Calculated properties

Compound  Space group  System  Theory  Remark  Result  experiment
tetragonal CuCdLa2  P4/mmm, No. 123  -  hybrid DFT (HSE06)  -  mean density of states in a window of roughly ±0.2 eV centred on EF 0.879 states/eV per atom; mean Fermi speed 3.677 10⁵ m/s; VRH shear modulus G 19.85 GPa; Young's modulus (Voigt–Reuss–Hill average) 52.12 GPa; C11 64.59 GPa; C12 40.60 GPa  -
tetragonal Ag2AuZr  I-4m2, No. 119  -  r2SCAN-L  -  enthalpy of formation -0.17 eV atom⁻¹  -
Fe2AlGaGe2  P4mm  -  vdW-DF3-opt1  -  mean density of states in a window of roughly ±0.4 eV centred on EF 0.619 states/eV per atom; mixing energy relative to FeAlGe and FeGaGe in the P4/nmm structure -0.519 meV/atom  -
V2PtGa  P4/mmm  -  DFT (r2SCAN)  -  phonon-limited basal-plane resistivity at 300 K 23.20 μΩ·cm; phonon-limited resistivity along the c axis at 300 K 49.50 μΩ·cm; electron-phonon coupling parameter 0.760; electron mean free path at 300 K 3.155 nm  -
La2PtPb3  Imm2  -  TM  doubtful: it includes the strain energy of another functional's geometry  enthalpy of formation -0.46 eV atom⁻¹  -
monoclinic Sr2LiNa3O4  Cm, No. 8  -2% biaxial strain in the (100) plane  optB88-vdW  -  calculated minimum direct band gap 2.922 eV  -
tetragonal SnGe7C2  I-4m2, No. 119  -  DFT (r2SCAN)  -  mean density of states in a window of roughly ±0.2 eV centred on EF 0.167 states/eV per atom  -
monoclinic Al2Au2SSe3  C2, No. 5  -  DFT-PBEsol  -  ΘD (elastic) 170.4 K  -
rock-salt CaTe  Fm-3m  -  DFT (r2SCAN)  -  calculated electronic band gap 1.96 eV  optical gap 4.1 eV
triclinic Hg4Pb2Se3S3  P1, No. 1  -  DFT (r2SCAN)  -  enthalpy of formation -0.31 eV atom⁻¹  -
hexagonal Ta4C2PS  P-6m2, No. 187  -  SOGGA11  -  enthalpy of formation -0.96 eV atom⁻¹  -
Ti3C2Ga MAX phase  -  -  DFT-PBEsol  without LO-TO splitting  maximum zone-center phonon frequency (no LO-TO splitting) 673 1/cm  -
tetragonal Ir4Nb  I4/m, No. 87  -  PET-OMat-S (machine-learned potential)  -  lowest q = 0 optical phonon frequency ν_opt (minus sign if imaginary) 106.7 1/cm  -
tetragonal CuNi3Mn2  P4/mmm, No. 123  on the lattice of Mn2Pd3Cu  PBEsol+DMFT  -  largest local d moment surviving at long times in the paramagnet 3.754 μ_B; largest instantaneous d-shell magnetic moment 3.869 μ_B  -
Mn2FePb  F-43m  -  r2SCAN+rVV10  not the ground state  atomic volume 16.1 Å^3/atom  -
cubic AlNiGe  F-43m, No. 216  -  PET-OMat-S (machine-learned potential)  -  enthalpy of formation -0.40 eV atom⁻¹  -